trigonal CrZrHfN₃ [P3m1], -0.75% axial strain in the [11̄00] direction by PBEsol -> lattice parameter a 3.134 Å, length of lattice vector c 7.326 Å, mass per unit volume 9.647 g/cm³, avg. NN distance rNN 2.148 Å, distance from hafnium to the closest atom in its first coordination shell 2.185 Å, d_max from Hf to its first coordination shell 2.232 Å
tetragonal HfLaKO₄ [P4/nmm], lattice parameters set to KLaTiO₄ values by HSE06 -> computed E_gap 4.9 eV
Sc4AlN5 [I4/mmm], at 7.5 GPa by HSE06 -> computed minimum direct energy gap 1.036 eV
cubic FeCo [Pm3̄m], +1% axial strain in the [111] direction by RPBE -> DOS near EF (about ±0.2 eV) 0.641 states/eV per atom, spin polarization near the Fermi level -55.55 %, maximum site-projected spin moment 2.890 Bohr magnetons; vs experimental value: unstrained FeCo (Pm-3m): ordered moment 2.9 μB (for Fe)
β-silicon nitride, (101̄0)-plane biaxial strain: -2.4%, cell clamped out of plane by r2SCAN -> computed E_gap 5.3 eV; vs experimental value: unstrained Si3N4 (amorphous): band gap 5.0 eV (298 K)
ScTlSe2 [R-3m], -3.6% uniaxial strain along [0001], other dimensions held by PBE -> E(ε) − E(0) 9.230 meV per atom, uniaxial stress σ (positive in tension) -3.160 GPa
trigonal HgMgSeTe [P3m1] by SevenNet-0 (machine-learned potential) -> atomic volume 32 A^3/atom
tetragonal Al₂RuCo [P4/mmm] by PET-OMat-S (machine-learned potential) (remark: without LO-TO splitting) -> maximum zone-center phonon frequency (no LO-TO splitting) 365 cm^-1
BaSrHf2O6 [Fm-3m] by LDA (remark: doubtful: the cell's symmetry or starting geometry may have kept it from a lower structure) -> hole effective mass (harmonic mean over directions) 1.284 m₀
indium antimonide, -1.2% axial strain in the [111] direction by PBEsol -> E(ε) − E(0) 0.946 meV per atom, uniaxial stress σ (positive in tension) -0.757 GPa
trigonal SnSiC₂ [P3m1] by PBE -> hole effective mass (harmonic mean over directions) 0.517 m₀
rhombohedral AgLaO₂ [R3̄m] by PBEsol -> static k value 12
orthorhombic silicon carbide [Pmma], at p = 2 GPa by r²SCAN+D4 -> atomic volume 10 A^3/atom; vs experimental value: SiC (24-layer polytype, R3m) at ambient pressure: volume 10.37 Å³/atom (diffraction)
Zr₂Hf₂Se₄Te₃S, free-standing 2D crystal, uniaxial Δa/a0 = +2%, with a the shortest lattice vector by rSCAN -> VBM depth below vacuum 5.4 eV
AlB5Sb6 [P-62m] by PBE+D3(BJ) -> atomic volume 23 A^3/atom
trigonal InScYN₃ [P3m1], (112̄0) biaxial strain, ε = -1.6% by PBEsol -> lattice parameter a 3.286 Å, length of lattice vector c 7.807 Å, mass per unit volume 6.530 g/cm³, avg. NN distance rNN 2.266 Å, distance from indium to the closest atom in its first coordination shell 2.282 Å, d_max from In to its first coordination shell 2.350 Å
GeAsSe, free-standing 2D crystal by PBE -> lowest zone-center optical phonon frequency (negative if imaginary) 27.55 cm^-1
trigonal Ge₃Si [P3m1] by GFN1-xTB (tight binding) (remark: without LO-TO splitting) -> maximum zone-center phonon frequency (no LO-TO splitting) 324 cm^-1
orthorhombic TiHf₂SiO₈ [Cmm2] by PBE -> lattice parameter a 6.545 Å, lattice parameter b 6.599 Å, length of lattice vector c 6.093 Å, mass per unit volume 7.079 g/cm³, avg. NN distance rNN 1.907 Å
hexagonal CrWTe₄ [P6̄m2] by PBE -> computed E_gap 0.0 eV
tetragonal Ag₃Li [I4/mmm], (001) biaxial strain, ε = +1.5% by PBE -> atomic volume 17 A^3/atom
wurtzite mercury telluride, lattice parameters set to CdTe values by HSE03 -> computed E_gap 0.0 eV; vs experimental value: unstrained HgTe (F-43m): band gap 0 eV (a semimetal, at an unstated temperature)
monoclinic Ga₃LuO₆ [Cm], (010) biaxial strain, ε = +1.2% by SevenNet-0 (machine-learned potential) -> E(ε) − E(0) 2.792 meV per atom, average in-plane stress (σxx + σyy)/2 (tensile > 0) 3.060 GPa
cubic NiNbSi [F4̄3m] by r2SCAN -> DOS near EF (about ±0.2 eV) 0.884 states/eV per atom, average electron speed at the Fermi level 3.262 10⁵ m/s, Voigt–Reuss–Hill shear modulus 78.77 GPa, Young's modulus (Voigt–Reuss–Hill average) 207.5 GPa, C11 285.8 GPa, C12 141.1 GPa